DFT results

Ag-Cu-Al compound Ag2CuAl2 [R3m], (11-20) facet, slab thickness = 5.7 Å by DFT-PBEsol -> theoretical band gap 0.00 eV
Ca5Ir3S9O3 [P-62m] by vdW-DF-cx -> theoretical band gap 0.00 eV
Pt [I4/mmm], (110) surface, 21.3 Å film by DFT-HSE06 -> theoretical band gap 0.00 eV [lab value: bulk Pt (Fm-3m): band gap = 0 eV (a metal, no gap)]
yttrium carbide Y3C, film, in (11-20) orientation,, approx. thickness 7 Å, Sc instead of the outermost Y by DFT-HSE06 -> theoretical band gap 0.00 eV
SnSi3S4Te4 [P1] by HSE06+D3(BJ) -> theoretical band gap 2.05 eV
titanium iridium cobalt silicide TiIrCoSi [F-43m], (110) facet, slab thickness = 8.3 Å by DFT-HSE06 (remark: not the ground state) -> theoretical band gap 0.00 eV
LaRuIn [P-62m], (10-10) surface, 6.4 Å film by DFT-PBEsol -> theoretical band gap 0.00 eV
tungsten molybdenum silicide WMo4Si3 [I4/mcm], (101) facet, slab thickness = 6.6 Å by DFT-PBEsol -> theoretical band gap 0.00 eV
copper gallium telluride Cu4GaTe5 [R3m], (11-20) facet, slab thickness = 8.3 Å by optB88-vdW -> theoretical band gap 0.00 eV
Nb2RhAl3 [P63/mmc] by HSE12 -> theoretical band gap 0.00 eV
Zr3CoGe2 [Pnma], (100) surface, 16.0 Å film by DFT-HSE06 -> theoretical band gap 0.00 eV
YScSb [P4/nmm], (100) surface, 10.7 Å film by DFT-HSE06 -> theoretical band gap 0.00 eV
Cs2K4I5Br [Amm2] by DFT-HSE06 -> theoretical band gap 4.78 eV
L12 AuCu3 [Pm-3m], (311) facet, slab thickness = 6.7 Å by DFT-PBEsol -> theoretical band gap 0.00 eV [lab value: bulk AuCu3 (Pm-3m): band gap = 0 eV (a metal, no gap)]
Mn3Co4Ga [I4/mmm] by DFT-HSE06 -> theoretical band gap 0.00 eV
Sc-Pt-Ag compound Sc4Pt2Ag [R-3m], (0001) facet, slab thickness = 22.2 Å by DFT (LDA) -> theoretical band gap 0.00 eV
Mg-Y-Pd-Ag compound MgYPdAg [F-43m], (110) facet, slab thickness = 21.6 Å by DFT-HSE06 -> theoretical band gap 0.00 eV
Mg2Cd2S3Se [Amm2] by HSEsol -> theoretical band gap 2.60 eV
Cr-Ru compound CrRu2 [C2/m], (100) facet, slab thickness = 9.3 Å by DFT-HSE06 -> theoretical band gap 0.00 eV
Rb2Se5 [C2/m], (010) surface, 12.7 Å film by DFT-r2SCAN -> theoretical band gap 1.06 eV
Y-Zn-Al compound Y3ZnAl2 [P-3m1] by DFT-HSE06 -> theoretical band gap 0.00 eV
Ru-Co-Al compound Ru4CoAl5 [P4/mmm], (101) facet, slab thickness = 11.6 Å by DFT-r2SCAN -> theoretical band gap 0.00 eV
AlGaN2 [P3m1], (11-20) surface, 4.7 Å film by DFT-PBEsol -> theoretical band gap 1.60 eV
Ga3Al2P4Sb [R3m], (11-20) surface, 5.9 Å film by r2SCAN+SOC -> theoretical band gap 0.44 eV
Ta-Co-Sn compound Ta2Co3Sn [P63/mmc], (10-10) facet, slab thickness = 4.3 Å by DFT-PBEsol -> theoretical band gap 0.00 eV
CdInSbSe, film, in (11-20) orientation,, slab thickness of about 9 Å, surface indexed in the ordered cell by mTASK -> theoretical band gap 2.21 eV
Ti-Ta-Mo compound Ti6Ta2Mo [P-3] by r2SCAN+SOC -> theoretical band gap 0.00 eV
Hf-Pt compound HfPt2, film, in (101) orientation,, t_film ≈ 13 Å, surface ∥ parent {301}_tet, Pd replacing the outermost Pt by optB88-vdW -> theoretical band gap 0.00 eV
gold germanide Au12Ge [Im-3], (001) facet, slab thickness = 11.5 Å by SOGGA -> theoretical band gap 0.00 eV
lanthanum gold zinc germanide LaAuZn2Ge [I4mm], (100) facet, slab thickness = 8.5 Å by DFT-r2SCAN -> theoretical band gap 0.00 eV
Pt-Al compound Pt8Al [I4/mmm], (100) facet, slab thickness = 12.4 Å by HSEsol -> theoretical band gap 0.00 eV
ordered SnS1.5Te0.5 [Pmc21] by rVV10 -> theoretical band gap 0.00 eV